Computed values

1. SnPbZrRuO6 [R3m], 2 + 2 superlattice: MACE-MPA-0 (machine-learned potential) volume 14.0 Å³ per atom
2. SrTiO3 [P4mm]: DFT (PBE) mean electron mass 0.61 electron masses [experimental value: SrTiO3 (phase not stated): electron mass = 5.1 m_e (7.5e+19 carriers per cm³, 4.2 K, density-of-states, all ellipsoids, n-type hydrogen-reduced, magnetic susceptibility)]
3. BiSbSe3, sheet, two layers, parallel, Se over Sb: r2SCAN+rVV10 (remark: doubtful) electron affinity 4.87 eV
4. SrMgZnN2 [P2/m], periodic 1/1 multilayer: PET-OMat-S (machine-learned potential) bulk modulus 100 GPa
5. C15 HfZn2 [Fd-3m]: vdW-DF2 (remark: doubtful) density of states within about 0.4 eV of the Fermi level 0.927 states/eV per atom
6. GaAl2PAs2 [Imm2]: DFT (LDA) hole mass (harmonic mean over directions) 0.204 m_e
7. ZrHfO4 [Cmmm]: SevenNet-l3i5 (machine-learned potential) energy of formation -3.41 eV per atom
8. SnSiO4 [F-43m]: DFT (LDA) bulk modulus 108 GPa
9. MgI2, nanosheet, parallel-stacked bilayer, I on top of I: hybrid DFT (HSE06) calculated smallest direct gap 4.954 eV
10. VGeSe4 [P-3m1], 2 + 2 superlattice: optB86b-vdW (remark: doubtful: it includes the strain energy of another functional's geometry) energy of formation -0.40 eV per atom
11. rutile TiO2 [P42/mnm]: DFT (PBE) lattice constant a 4.647 Å, lattice constant c 2.968 Å, density 4.139 g/cm³, mean distance to the nearest neighbour 1.960 Å, mean distance from Ti to its 6 nearest neighbours 1.975 Å [experimental value: a = 4.59, c = 2.96 Å (powder, X-ray diffraction), density = 4260 kg/m³ (rutile, 298 K)]
12. Li2Al3Ag3 [Pmmn], periodic 2/2 multilayer: DFT (PBEsol) volume 15.7 Å³ per atom
13. PtIrCo [P3m1]: DFT (LDA) (remark: not the ground state) calculated band gap 0.00 eV
14. GeSb2Te4, sheet, two layers, turned 180°, Te over Te: rev-vdW-DF2 (remark: doubtful) ionization potential 4.41 eV
15. Li2AgBi [F-43m]: DFT (r2SCAN) lattice constant a 6.781 Å, density 7.046 g/cm³, mean distance to the nearest neighbour 2.936 Å, mean distance from Bi to its 8 nearest neighbours 2.936 Å [experimental value: a = 6.736 Å (diffraction)]
16. In4N2SbAs [Pmm2], periodic 1/1 multilayer: DFT (PBEsol) density 6.374 g/cm³, mean distance to the nearest neighbour 2.335 Å, lattice constant a 3.712 Å, lattice constant b 8.131 Å, lattice constant c 5.904 Å, mean distance from Sb to its 4 nearest neighbours 2.824 Å
17. InTe, nanosheet, 180°-twisted bilayer with Te in the hollow position: PBE+D3(BJ) ionization potential 4.97 eV
18. WSTe, nanosheet: HSE06@PBE calculated band gap 1.85 eV
19. YIrMg [Imma]: DFT (PBEsol) density 8.670 g/cm³, mean distance to the nearest neighbour 2.738 Å, lattice constant a 5.745 Å, lattice constant b 5.812 Å, lattice constant c 7.008 Å, mean distance from Mg to its 6 nearest neighbours 2.752 Å
20. TaNbP2 [Imm2]: DFT (PBEsol) density of states within about 0.4 eV of the Fermi level 0.247 states/eV per atom
21. TiGaAl2Sb4 [P-4m2]: DFT (PBE) (remark: doubtful) density of states within about 0.4 eV of the Fermi level 0.416 states/eV per atom, spin polarisation near the Fermi level 86.29 %
22. Fe2PdPtNi4 [Pmm2], periodic 1/1 multilayer: DFT (PBEsol) energy of formation -0.09 eV per atom
23. Pb5SnSe6 [C2/m]: PET-OMat-S (machine-learned potential) energy of formation -0.54 eV per atom
24. Cd3HgSeSTe2 [P3m1], periodic 1/1 multilayer: DFT (LDA) bulk modulus 51 GPa
25. Hg2Zn2Se2TeS [P3m1], periodic 1/1 multilayer: DFT (PBEsol) elastic constant C44 15.72 GPa, Poisson's ratio (Hill average) 0.350, longitudinal speed of sound in a polycrystal 3.389 km/s, transverse speed of sound in a polycrystal 1.630 km/s, elastic Debye temperature 184.3 K
26. SnS2, nanosheet, 180°-twisted bilayer, S-on-Sn stacking: hybrid DFT (HSE06) calculated smallest direct gap 2.525 eV
27. HfFeNi [Imma], 1 + 1 superlattice: DFT (PBE) mean distance from Fe to its 6 nearest neighbours 2.450 Å
28. In2SeS, nanosheet, 180°-twisted bilayer, Se-on-S stacking: PBE+D3(BJ) (remark: doubtful) ionization potential 6.14 eV
29. WS2, nanosheet, double layer, interlayer rotation 180°, S–S eclipsed across the interface: HSE06@PBE calculated band gap 2.20 eV
30. CsCl-type LiAg: DFT (r2SCAN) density of states within about 0.4 eV of the Fermi level 0.279 states/eV per atom, shear modulus (Hill average) 13.75 GPa, Young's modulus (Hill average) 37.51 GPa, elastic constant C11 50.31 GPa, elastic constant C12 43.84 GPa, elastic constant C44 31.97 GPa
31. MnFeC2O6 [R-3], periodic 1/1 multilayer: DFT (PBEsol) (remark: not the ground state) shear modulus (Hill average) 28.06 GPa, Young's modulus (Hill average) 77.98 GPa, highest zone-centre vibration of the computed cell 1374 cm⁻¹, largest spin moment on one atom 4.154 μB, Poisson's ratio (Hill average) 0.390, longitudinal speed of sound in a polycrystal 6.283 km/s
32. PbTl2GeTe2, sheet, two layers, turned 180°, Te over Tl: DFT (LDA) density of states within about 0.2 eV of the Fermi level 0.124 states/eV per atom